Simulation summary

Calculations on a (001)-oriented tetragonal MgF<sub>2</sub> surface (7.5 Å film) with HSE06@PBE yield an ionization potential (IP) of 9.59 eV.
With PBE, we obtain for oxygen-site nitrogen in K<sub>2</sub>BiNbO<sub>6</sub> (space group Fm-3m) (1 in 18) (remark: doubtful: the moment doesn't fit the electron count, so bands are partly filled on this k-mesh) a total spin moment per cell of 1.147 μB and a maximum local spin moment of 0.594 μB.
With rSCAN, we obtain for Sc<sub>3</sub>YAl<sub>2</sub>N<sub>6</sub> (space group Cm) a calculated max. energy gap near E<sub>F</sub> of 2.739 eV and a calculated energy separation between the highest filled and lowest empty states of 2.739 eV.
Calculations on Ga2AlPAs2 (space group Cm) with SCAN yield a calculated lowest direct band-gap energy E<sub>dir</sub> of 1.646 eV.
With LDA, we obtain for Ta<sub>2</sub>NbN<sub>3</sub> (space group Ima2) a unit-cell edge length a of 5.750 angstrom, a cell length b of 8.930 angstrom, a unit-cell parameter c of 5.158 angstrom, a crystal density of 12.46 g/cm^3, an avg. NN distance r<sub>NN</sub> of 2.062 angstrom and a shortest interatomic distance of 2.021 angstrom.
Calculations on a nanosheet of Mo<sub>3</sub>WS<sub>4</sub>Se<sub>4</sub> (space group R3m) (1 layer) with HSE06 yield a calculated band gap of 2.03 eV.
With PBEsol, we obtain for a (10-10)-oriented alpha-HgS surface (8.3 Å film) an ionization potential (IP) of 5.77 eV. As measured, HgS (phase not stated) has an ionisation energy of 5.9 eV (photoelectric threshold).
With PET-MAD-S 1.6 (machine-learned potential), we obtain for Sc2AlIn3N6 (space group C2/m) a V/N of 11.4 A^3/atom.
With SevenNet-l3i5 (machine-learned potential), we obtain for monoclinic InGaO<sub>3</sub> (space group C2/m) a V/N of 12.9 A^3/atom. In experiments on InGaO3 (P63/mmc), the volume is 11.42 Å³/atom (diffraction).
Calculations on MgCdZn<sub>4</sub>O<sub>6</sub> (space group P3m1) with PBE (remark: doubtful: the cell and its end members may not have kept one structure) yield a ΔH<sub>mix</sub> relative to MgZn<sub>2</sub>O<sub>3</sub> (P3m1) and CdZn<sub>2</sub>O<sub>3</sub> (P3m1) of 4.392 meV atom⁻¹.
Calculations on a (100)-oriented Mo<sub>2</sub>CoS<sub>4</sub> surface (space group C2/m) (11.3 Å film) with LDA yield an electronic density of states near the Fermi level (within about 0.2 eV) of 0.627 states/eV per atom.
With PBEsol, we obtain for FeB-type MnB (space group Pnma) an electronic density of states near the Fermi level (within about 0.2 eV) of 0.619 states/eV per atom, a spin polarization near the Fermi level of 31.93 % and a maximum local spin moment of 1.777 μB.
Calculations on a (010)-oriented monoclinic HfO<sub>2</sub> surface (space group P2<sub>1</sub>/c) (7.8 Å film) with PBE yield a conduction band minimum below the vacuum level of 2.00 eV. In experiments on HfO2 (phase not stated), the electron affinity is 2.5 eV.
With PBE+D4, we obtain for a (110)-oriented BaSrO<sub>2</sub> surface (space group P4/mmm) (10.9 Å film) (remark: doubtful: it includes the strain energy of another functional's geometry) an E<sub>surf</sub> of 0.46 J/m2.
With SevenNet-0 (machine-learned potential), we obtain for MgSn<sub>3</sub>PbSe<sub>3</sub>Te<sub>2</sub> (space group Cm) (remark: doubtful: the cell and its end members may not have kept one structure) a ΔH<sub>mix</sub> relative to MgPb<sub>4</sub>Se<sub>3</sub>Te<sub>2</sub> (Cm) and MgSn<sub>4</sub>Se<sub>3</sub>Te<sub>2</sub> (Cm) of -2.020 meV atom⁻¹.
Calculations on a film, in (10-10) orientation, of ScAgGe (about 8 Å thick (on the ordered crystal's own axes), with Zn for the outermost Ag) with PBEsol yield an electronic density of states near the Fermi level (within about 0.2 eV) of 0.772 states/eV per atom.
Calculations on Ge<sub>3</sub>Si (space group C2/m) with r2SCAN yield a unit-cell edge length a of 13.15 angstrom, a cell length b of 3.969 angstrom, a unit-cell parameter c of 6.869 angstrom, a crystal density of 4.629 g/cm^3, an avg. NN distance r<sub>NN</sub> of 2.404 angstrom and a β angle of the conventional unit cell of 100.0 °.
With HSE06@PBE, we obtain for 2H-LiNbS<sub>2</sub> (space group P6<sub>3</sub>/mmc) a calculated lowest direct band-gap energy E<sub>dir</sub> of 2.040 eV.
Calculations on a (110)-oriented fluorite-type AuGa<sub>2</sub> surface (4.4 Å film) with PBE (remark: doubtful) yield an electronic density of states near the Fermi level (within about 0.2 eV) of 0.479 states/eV per atom.
With PBE, we obtain for the (010) surface of orthorhombic Sr2Si (space group Pnma) (7.7 Å film) a work function φ of 2.71 eV.
With PBEsol, we obtain for a neutral silver vacancy in AgInS<sub>2</sub> (space group Fdd2) (under -1% of biaxial strain in the (110) plane, 32-atom cell) a mean outward displacement of first-shell atoms from the defect site of -0.161 angstrom and a maximum host-atom displacement of 0.192 angstrom.
With WC, we obtain for oxygen-site phosphorus in alpha-LiAlO<sub>2</sub> (under -0.75% of biaxial strain in the (0001) plane ({111} on the underlying cubic axes), 1 in 14) (remark: doubtful: it includes the strain energy of another functional's geometry) a substitution energy of 9.81 eV.
With r2SCAN, we obtain for BiVP<sub>2</sub>Br<sub>2</sub> (space group Pm) (remark: doubtful: it includes the strain energy of another functional's geometry) a formation enthalpy of -0.30 eV per atom.
With r2SCAN, we obtain for a (11-20)-oriented Pb<sub>5</sub>S<sub>3</sub>SeTe surface (space group R3m) (8.6 Å film) (remark: doubtful: it includes the strain energy of another functional's geometry) an E<sub>surf</sub> of 0.27 J/m2.